DFT results

DFT (PBEsol) gives a neutral vacant In site (Va_In) (next to 1 As and 3 P) in ordered InP0.5As0.5 (P3m1) (36-atom cell) (remark: doubtful: the moment doesn't fit the electron count, so bands are partly filled on this k-mesh) a calculated energy gap between occupied and unoccupied states of 0.000 eV.
rev-vdW-DF2 predicts that S incorporated on the C sublattice (S_C) (next to 1 Hf, 2 Nb and 3 Ta) in Hf2Ta2NbC5 (C2/m) (1 in 15) has an electronic density of states near the Fermi level (within about 0.4 eV) of 0.280 states/eV per atom.
DFT (r2SCAN) gives Ta4Fe4Bi3Sb (P-43m) an electron effective mass m* of 0.38 m0.
DFT (PBEsol) gives the (001) surface plane of NaCl-type InP (13.6 Å film) a mean distance to the closest neighbouring atom of 2.697 angstrom, a slab thickness between the outermost nuclei of 11.00 angstrom and a separation of the closest pair of atoms of 2.658 angstrom.
DFT (PBE) gives the (001) surface of β-MnO2 (P42/mnm) (5.8 Å film) (remark: not the ground state) a specific surface energy of 1.41 J/m2.
PET-OMat-S (machine-learned potential) predicts that HfMoN2 (P-6m2) has a cell volume per atom of 10.7 Å3/atom.
PBE0@PBE predicts that the (11-20) surface plane of KBiS2 (R-3m) (10.2 Å film) has a calculated electronic band gap of 2.49 eV. Experimentally, bulk KBiS2 (R-3m) has a band gap of 1.55 eV (powder, diffuse reflectance).
MACE-MPA-0+D3(BJ) (machine-learned potential) gives ordered Ba0.5Sr0.5MnO3 (P-6m2) (remark: not the ground state) a highest zone-center phonon frequency of the computed cell of 661.7 1/cm.